Computed values

PET-MAD-S 1.6 (machine-learned potential) predicts that HfV3N4 [R-3m] has a wavenumber of the lowest-lying optical phonon at the Brillouin zone centre (negative if imaginary) of -247.4 cm⁻¹.
r²SCAN gives trigonal ordered Mg0.5Cd1.5CuO3 [P3m1] ((0001) in-plane biaxial strain of +0.8%) an ε_⊥ (normal to the (0001) plane) of -0.917 %.
r²SCAN gives hcp Ir [P63/mmc] ((0001) in-plane biaxial strain of -1%) (remark: without LO-TO splitting) an ω_max(Γ) of 197 cm⁻¹.
LAK predicts that orthorhombic PbGe7 [Pmm2] has a density of electronic states g(E) within roughly 0.2 eV on either side of the Fermi level of 0.020 states/eV per atom.
GGA-PBE predicts that zinc-blende GaAs [F-43m] has a V/N of 23.7 A^3/atom. In experiments on it, the volume is 22.59 Å³/atom (diffraction).
GW (G0W0@PBE) gives cubic RbF [Fm-3m] (lattice parameters set to CsF values) a calculated smallest valence-to-conduction band gap at the same k-point of 8.052 eV. Experiment gives unstrained RbF (NaCl structure, Fm-3m) a band gap of 10.3 eV.
MACE-MPA-0 (machine-learned potential) gives orthorhombic MnFe2Pt3Ni6 [Pmm2] a formation energy from the elements of -0.20 eV atom⁻¹.
GGA-PBE predicts that orthorhombic FeCo2NiB2 [Fmm2] has a magnetic moment per atom of 0.68 μ_B/atom.
PET-MAD-S 1.6 (machine-learned potential) gives tetragonal PbCd2F6 [I4/mmm] (+3% (001) biaxial strain, out-of-plane dimension fixed) a strain-induced change in total energy of 16.07 meV atom⁻¹ and an average in-plane normal stress (+ tensile, − compressive) of 5.591 GPa.
GGA-PBE gives a sheet of PbO an E_vac − E_VBM of 4.59 eV.
LDA predicts that NaSbSe2 [R-3m] has a calculated energy gap of 0.53 eV. When NaSbSe2 (Fm-3m) is measured, the band gap is 1.3 eV (298 K, approximate).
GGA-PBEsol predicts that YScAl4N6 [Cm] has a hole effective mass m_h* harmonically averaged over directions of 1.482 m_e.
GGA-PBEsol gives rhombohedral GaAl5N6 [R3] (lattice parameters set to InAl5N6 values) a calculated energy gap of 3.25 eV.
GGA-PBEsol gives tetragonal BaMoS4 [I41/a] (under uniaxial strain of -2% in the [001] direction) (remark: doubtful: the result may have an error that comes from the set-up or the analysis) an electron effective mass of 1.13 m_e.
LDA predicts that gamma-P3N5 (uniaxial [001] strain of -3.6%, laterally clamped) has a calculated energy gap of 2.66 eV. Experimentally, P3N5 (amorphous) has an optical gap of 5.1 eV (film, approximate value).
GGA-PBEsol predicts that tetragonal Sr3CuFe2O6 [P4/mmm] ((001) in-plane biaxial strain of +1.6%) (remark: doubtful) has a strain-induced change in total energy of 4.682 meV atom⁻¹.
GGA-PBE gives trigonal ordered In0.5Al0.5As0.5Sb0.5 [P3m1] a density of 4.763 g/cc, an average nearest-neighbor distance ⟨d_NN⟩ of 2.641 Å, a cell length a of 4.345 Å, a length of lattice vector c of 7.219 Å and an average In-site bond length (4 nearest neighbors) of 2.743 Å.
GGA-PBE gives monoclinic NiAl2 [P21/m] (applied [100]–[010] shear of +3.38%) an average nearest-neighbor distance ⟨d_NN⟩ of 2.491 Å, a shortest Ni nearest-neighbour distance of 2.488 Å and a d_max from Ni to its first coordination shell of 2.960 Å.
HSE06@PBE gives NaCl-type TlI ((001) in-plane biaxial strain of +1%) a calculated smallest valence-to-conduction band gap at the same k-point of 2.777 eV. As measured, unstrained TlI (Cmcm) has a band gap of 2.79 eV.
r²SCAN gives orthorhombic ordered Ta0.5Nb0.5O2 [Pmmm] a V/N of 11.8 A^3/atom.
r²SCAN predicts that wurtzite BP (pressure: 7.5 GPa) has a wavenumber of the lowest-lying optical phonon at the Brillouin zone centre (negative if imaginary) of 222.0 cm⁻¹ and an average electronic part of the relative permittivity of 8.672. When BP (zinc-blende, F-43m) at ambient pressure is measured, the electronic permittivity is 8.2.
SevenNet-l3i5 (machine-learned potential) predicts that B20 MnGe has a V/N of 13.5 A^3/atom.
EAM (force field) predicts that tetragonal PdPb2 [I4/mcm] (pressure: 2 GPa) (remark: doubtful: it relaxed to a cell whose proportions differ from the given one's by over 8%) has a V/N of 24.3 A^3/atom. Measurements on PdPb2 (I4/mcm) at ambient pressure find a volume of 22.95 Å³/atom (diffraction).
GGA-PBE predicts that orthorhombic TaW2ReSe8 [Pmm2] (under uniaxial strain of +1.6% in the [001] direction) has a density of electronic states g(E) within roughly 0.4 eV on either side of the Fermi level of 0.366 states/eV per atom and a largest on-site spin moment of 0.000 Bohr magnetons.
PET-OMAD-S (machine-learned potential) predicts that monoclinic In4GaBAs6 [Cm] has a bulk modulus K of 61 GPa.
r²SCAN gives orthorhombic ordered Cd0.1Zn0.9 [Amm2] ((001) in-plane biaxial strain of +1.5%) a calculated energy gap of 0.00 eV.
GGA-PBE predicts that orthorhombic ZnSnN2 [Pna21] has a formation energy from the elements of 0.07 eV atom⁻¹.
GGA-PBE gives hexagonal ordered YIn0.5Ga0.5O3 [P-6m2] (applied [11-20]–[0001] shear of +3.6%) a hole effective mass m_h* harmonically averaged over directions of 1.242 m_e, a strain-induced change in total energy of 4.268 meV atom⁻¹ and a shear stress τ of 2.785 GPa.
BLYP predicts that α-MoB2 ((0001) in-plane biaxial strain of -2%) has a V/N of 8.9 A^3/atom. As measured, unstrained MoB2 (P6/mmm) has a volume of 8.36 Å³/atom (diffraction).
PBE0@PBE gives Zn3SeTe2 [I-4m2] (+2.4% uniaxial strain along [001]) a calculated energy gap of 2.60 eV.
PET-MAD-S 1.6 (machine-learned potential) predicts that ZrHfGeN [R3m] has a wavenumber of the lowest-lying optical phonon at the Brillouin zone centre (negative if imaginary) of 120.9 cm⁻¹.
GGA-PBE gives rhombohedral Zr5C2N3 [R-3m] a V/N of 12.5 A^3/atom.